First-principles data

Cr$_{2}$UO$_{6}$ (chromium uranium oxide) (No. 162) by r²SCAN+U shifted to the HSE06 gap -> threshold energy for direct absorption of 1 per micrometer 2.87 eV, calculated absorption onset relative to the band gap 0.05 eV, threshold energy for direct absorption of 10 per micrometer 3.34 eV, direct optical absorption coefficient α at λ = 589 nm 0.00 per μm, ideal solar cell efficiency η (thickness L = 0.5 μm, direct absorption) 5.8 %
KNaGa$_{2}$I$_{4}$ (potassium sodium gallium iodide) (No. 10) by r²SCAN+rVV10 -> m$_{e}$*[001] 0.32 m_0, electron effective mass along b 0.34 m_0, conduction-band effective mass along the bc-plane normal 1.8 m_0
elpasolite-type AlF$_{6}$H$_{8}$N$_{2}$Na by r²SCAN shifted to the HSE06 gap -> static refractive index n(0) 1.40, electronic contribution to the dielectric constant 1.97, index of refraction at 589 nm 1.41, V-number 120, threshold energy for direct absorption of 1 per micrometer 9.41 eV, calculated absorption onset relative to the band gap 0.34 eV
CdO$_{8}$P$_{2}$Pt (No. 12) by r²SCAN shifted to the HSE06 gap -> threshold energy for direct absorption of 1 per micrometer 3.76 eV, calculated absorption onset relative to the band gap 0.47 eV, threshold energy for direct absorption of 10 per micrometer 4.34 eV, direct optical absorption coefficient α at λ = 589 nm 0.00 per μm, ideal solar cell efficiency η (thickness L = 0.5 μm, direct absorption) 0.4 %
CaPbCr2O8 (P-3m1) by r²SCAN shifted to the HSE06 gap -> refractive index at 589 nm (E ⊥ c) 2.14, refractive index for 589 nm light polarised parallel to the c-axis 2.08
intermetallic Y$_{2}$Rh$_{5}$Ga$_{4}$ (No. 69) by r2SCAN meta-GGA -> worst-axis ρ$_{0λ}$ 43.6 ×10⁻¹⁶ Ω m²
Sr$_{2}$MnNbO$_{6}$ (strontium manganese niobium oxide) (No. 87) by r²SCAN+U -> stiffness coefficient c$_{11}$ 293 GPa, stiffness coefficient c$_{12}$ 94.5 GPa, stiffness coefficient c$_{13}$ 105 GPa, stiffness coefficient c$_{33}$ 224 GPa, stiffness coefficient c$_{44}$ 69.7 GPa, stiffness coefficient c$_{66}$ 97.9 GPa
La$_{2}$Ni$_{4}$InAs$_{3}$ (lanthanum nickel indium arsenide) (No. 115) by r2SCAN meta-GGA -> DOS(E$_{F}$) 0.50 per eV per atom
TiNb6Ga (Amm2) by r2SCAN meta-GGA (remark: metallic, and in good metals electrons carry most of the heat) -> carrier thermal conductivity at 300 K according to the Wiedemann–Franz law 12 W/mK, K/μ 5.02, speed of sound (longitudinal) 5.02 km/s, transverse elastic wave velocity v$_{t}$ 1.99 km/s, Debye sound velocity v$_{D}$ 2.26 km/s, θ$_{Debye}$ 258 K, minimum lattice contribution to the thermal conductivity 0.74 W/mK
LaIn (P4/mmm) by r2SCAN meta-GGA -> distance between the nearest lanthanum and indium atoms 3.45 Å
MgNiP2O7 (P21/c) by r²SCAN+U -> stiffness coefficient c$_{11}$ 253 GPa, stiffness coefficient c$_{12}$ 94.8 GPa, stiffness coefficient c$_{13}$ 81.0 GPa, stiffness coefficient c$_{22}$ 206 GPa, stiffness coefficient c$_{23}$ 78.6 GPa, stiffness coefficient c$_{33}$ 192 GPa
Ca2VO3 (P-3m1) by r²SCAN + SOC -> magnetic anisotropy constant K 0.083 MJ/m³, magneto-crystalline anisotropy energy E$_{MCA}$ 0.038 meV per magnetic atom
Cs$_{3}$TlIn$_{2}$Br$_{6}$ (cesium thallium indium bromide) (No. 12) by r²SCAN + SOC -> SOC-induced valence-band spin splitting 0.00 meV, valence-band linear Rashba/Dresselhaus spin-splitting coefficient 0.00 eV Å, spin splitting Δ$_{CB}$ 0.00 meV, coefficient α of the linear-in-k spin splitting in the conduction band 0.00 eV Å
SrYAgSe$_{3}$ (strontium yttrium silver selenide) (No. 12) by r²SCAN+rVV10 -> volume per atom 26 Å³/atom
α-HfSb$_{2}$ by r2SCAN meta-GGA -> mean net atomic charge of Hf from Bader analysis 1.46 e, mean net atomic charge of Sb from Bader analysis -0.73 e
intermetallic Hf$_{4}$AuIn (No. 123) by r2SCAN meta-GGA -> mean net atomic charge of Au from Bader analysis -1.47 e, mean net atomic charge of In from Bader analysis -0.88 e
Sr$_{3}$Pd$_{2}$Sb$_{4}$ (strontium palladium antimonide) (No. 12) by r²SCAN+rVV10 -> 4d orbital population per Pd atom (occupied states) 9.5, normalized first moment of the occupied Pd 4d projected density of states about E$_{F}$ -2.88 eV, 5s orbital population per Sb atom (occupied states) 1.7, normalized first moment of the occupied Sb 5s projected density of states about E$_{F}$ -9.52 eV, 5p orbital population per Sb atom (occupied states) 4.0, normalized first moment of the occupied Sb 5p projected density of states about E$_{F}$ -2.74 eV
HgAlBr$_{4}$ (mercury aluminum bromide) (No. 2) by r²SCAN+rVV10 -> CBM effective mass 1.10 m_0
intermetallic Y$_{4}$MgAu (No. 216) by r2SCAN meta-GGA -> Y 4d partial density of states at the Fermi level per eV per Y atom 1.13, Au 5d partial density of states at the Fermi level per eV per Au atom 0.060
TaNb6Ge (R-3m) by r2SCAN meta-GGA -> 4p orbital population per Ge atom (occupied states) 2.9, normalized first moment of the occupied Ge 4p projected density of states about E$_{F}$ -3.41 eV
CsKBeBr4 (P21/m) by r²SCAN+rVV10 -> mean Cs Bader volume 38.7 Å3, mean K Bader volume 21.2 Å3, mean Be Bader volume 2.1 Å3, mean Br Bader volume 40.1 Å3
C7H10Al3FNO12P3 (P-1) by r²SCAN+rVV10 -> volume per atom 10 Å³/atom [measured: volume 10.44 Å³/atom (150 K, diffraction)]
Ag$_{3}$BrCl$_{3}$ (No. 11) by r²SCAN+rVV10 -> CIELAB lightness L* 34, CIE a* 38, colour coordinate b* 4, CIELAB chroma 38
MgCu15Zn4 (P4/mmm) by r2SCAN meta-GGA -> mean Mg Bader volume 5.1 Å3, mean Cu Bader volume 12.7 Å3, mean Zn Bader volume 11.7 Å3